Cs2CdGe3S8 (P212121): theory against experiment

Band gap: expt.: 3.38 eV (orthorhombic) | calculated: vdW-DF3-opt2 2.07 eV; rVV10 1.89 eV; DFT-LDA 2.08 eV; PBEsol-1/2, on the r²SCAN+rVV10 structure 2.93 eV; SCAN 2.68 eV; PBE0 4.31 eV; GGA-PBE 2.33 eV; r²SCAN+rVV10 2.69 eV; CAM-B3LYP, on the r²SCAN+rVV10 structure 6.16 eV; GLLB-SC, on the r²SCAN+rVV10 structure 4.09 eV; HSE 3.59 eV; r²SCAN-L 2.54 eV; GGA-PBEsol 2.29 eV; vdW-DF-cx 2.23 eV
Volume: expt.: 28.32 Å³/atom (293 K, diffraction) | calculated: AM05 31.39 Å³/atom; revTPSS 31.26 Å³/atom; r²SCAN+rVV10 27.95 Å³/atom; GGA-PBEsol 28.61 Å³/atom; PBE0 31.38 Å³/atom; SCAN 29.41 Å³/atom; HSE 31.5 Å³/atom; DFT-LDA 25.87 Å³/atom; HSEsol 29.08 Å³/atom; vdW-DF3-opt2 27.57 Å³/atom; vdW-DF-cx 27.69 Å³/atom; r²SCAN-L 29.47 Å³/atom; GGA-PBE 32.02 Å³/atom; r²SCAN 29.95 Å³/atom